First-principles data

Crystal, Space group, System, Method, Mean atomic volume [Å3/atom], experiment
CuAl3P2Se2, P-4m2, -, DFT-HSE06, 21.2, -
Ni2Ru2Al5Si3, Fmm2, -, DFT-r2SCAN, 14.8, -
BaSrSc2F10, C2, -, DFT-PBEsol, 17.9, -
Ti2HfS4Se2, Cm, -, rev-vdW-DF2, 20.8, -
CdHg3Zn3Te7, R3m, ε_biax = +1.2% in the (0001) plane, DFT-r2SCAN, 33.0, -
CdPb4SSe4, I4/m, -, DFT-r2SCAN, 27.7, -
AlNi, C2/m, ε_biax = +1.5% in the (001) plane, DFT-PBEsol, 12.9, unstrained AlNi (Pm-3m): volume = 11.96 Å³/atom (diffraction)
Mg2AlSi2, Immm, -, MACE-MPA-0 (machine-learned potential), 18.5, -
NbAs, I41md, -, PET-OMat-S+D3(BJ) (machine-learned potential), 17.3, volume = 17.39 Å³/atom (diffraction)
Zr4BN3, Pm-3m, at p = 6 GPa, DFT-HSE06, 12.2, -
In4Al3As4P3, R3m, -, DFT-PBEsol, 24.7, -
BaHfSb2O8, P-3m1, -, MACE-MPA-0+D3(BJ) (machine-learned potential), 17.9, -
CoPdS2, P-6m2, -, DFT-HSE06, 15.1, -
Ga3PAs2, I-4m2, -, GFN1-xTB (tight binding), 23.5, -
LaLuS3, Pnma, -, DFT-HSE06, 24.4, -
V3WSi2C6, P3m1, -, BEEF-vdW, 11.5, -